YPd2Si2 (space group I4/mmm) | PBEsol (remark: without LO-TO splitting) | highest zone-center phonon 452 cm⁻¹
trigonal Ca$_2$SrAs$_2$ (space group P$\bar{3}$m1, No. 164), -1.2% biaxial strain in the (0001) plane | r²SCAN (remark: without LO-TO splitting) | highest zone-center phonon 226 cm⁻¹
trigonal ordered Mg$_{0.25}$Hg$_{0.75}$S (space group P3m1, No. 156) | PET-OMat-S (machine-learned potential) (remark: without LO-TO splitting) | highest zone-center phonon 331 cm⁻¹
orthorhombic AlZnAuTi (space group Pmmm, No. 47) | PBEsol (remark: without LO-TO splitting) | highest zone-center phonon 335 cm⁻¹
trigonal PbBaBO$_3$Br (space group P3, No. 143), -2.4% biaxial strain in the (0001) plane | r²SCAN (remark: without LO-TO splitting) | highest zone-center phonon 1242 cm⁻¹
tetragonal Al$_6$RuNiRh$_4$ (space group I4/mmm, No. 139) | PBEsol (remark: without LO-TO splitting) | highest zone-center phonon 398 cm⁻¹
cubic ZrC, +2% uniaxial strain along [111] | CHGNet 0.3.0 (machine-learned potential) (remark: without LO-TO splitting) | highest zone-center phonon 251 cm⁻¹; vs experimental value: unstrained ZrC (Fm-3m): zone-centre TO phonon = 13 THz (zone-centre optical mode, TO and LO not distinguished)
rhombohedral WScN$_3$ (space group R3c, No. 161) | r²SCAN (remark: without LO-TO splitting) | highest zone-center phonon 961 cm⁻¹
VMn2Si (space group Fm-3m), at 7.5 GPa | r²SCAN (remark: without LO-TO splitting) | highest zone-center phonon 397 cm⁻¹
rhombohedral Zn$_2$ScSbO$_6$ (space group R3, No. 146), +3.6% uniaxial strain along [0001], other dimensions held | PBEsol (remark: without LO-TO splitting) | highest zone-center phonon 665 cm⁻¹
TiNbP2 (space group P-3m1), on the lattice of TiWP2 | MACE-MPA-0 (machine-learned potential) (remark: without LO-TO splitting) | highest zone-center phonon 427 cm⁻¹
trigonal AuGeSb (space group P3m1, No. 156) | r²SCAN (remark: without LO-TO splitting) | highest zone-center phonon 130 cm⁻¹
Al2PSb (space group R3m), at 2 GPa | PBEsol (remark: without LO-TO splitting) | highest zone-center phonon 428 cm⁻¹
NaLaIn2Cl6 (space group R3) | r²SCAN (remark: without LO-TO splitting) | highest zone-center phonon 257 cm⁻¹
tetragonal AlGa$_2$BSb$_4$ (space group P$\bar{4}$2m, No. 111) | LDA (remark: without LO-TO splitting) | highest zone-center phonon 488 cm⁻¹
β-GaSe, -0.75% uniaxial strain along [1-100] | HSE06+D3 (remark: without LO-TO splitting) | highest zone-center phonon 312 cm⁻¹; vs experimental value: unstrained GaSe (hexagonal layered (beta), P63/mmc): highest zone-centre phonon = 306.4 cm⁻¹ (single crystal, Raman scattering)
cubic Fe$_5$Hf (space group F$\bar{4}$3m, No. 216), at 5 GPa | PET-OMat-S (machine-learned potential) (remark: without LO-TO splitting) | highest zone-center phonon 407 cm⁻¹
cubic TaCsO$_3$ (space group Pm$\bar{3}$m, No. 221) | PBEsol (remark: without LO-TO splitting) | highest zone-center phonon 422 cm⁻¹
Rh4GaAlSn2 (space group Pmmm) | HSE06 (remark: without LO-TO splitting) | highest zone-center phonon 282 cm⁻¹
trigonal VMo$_3$Hf$_2$C$_6$ (space group P3m1, No. 156) | PET-OMAD-S (machine-learned potential) (remark: without LO-TO splitting) | highest zone-center phonon 694 cm⁻¹
tetragonal NbZrSb (space group I4/mmm, No. 139), +2% biaxial strain in the (100) plane, other dimensions held | PBEsol (remark: without LO-TO splitting) | highest zone-center phonon 229 cm⁻¹
rhombohedral Al$_2$In$_3$AsSb$_4$ (space group R3m, No. 160), -2% biaxial strain in the (10-10) plane | SevenNet-0 (machine-learned potential) (remark: without LO-TO splitting) | highest zone-center phonon 304 cm⁻¹
Rb3K3Hg3Te2Se (space group Imm2), at 3 GPa | r²SCAN (remark: without LO-TO splitting) | highest zone-center phonon 140 cm⁻¹
tetragonal SnLaMg (space group P4/nmm, No. 129) | MACE-MPA-0 (machine-learned potential) (remark: without LO-TO splitting) | highest zone-center phonon 220 cm⁻¹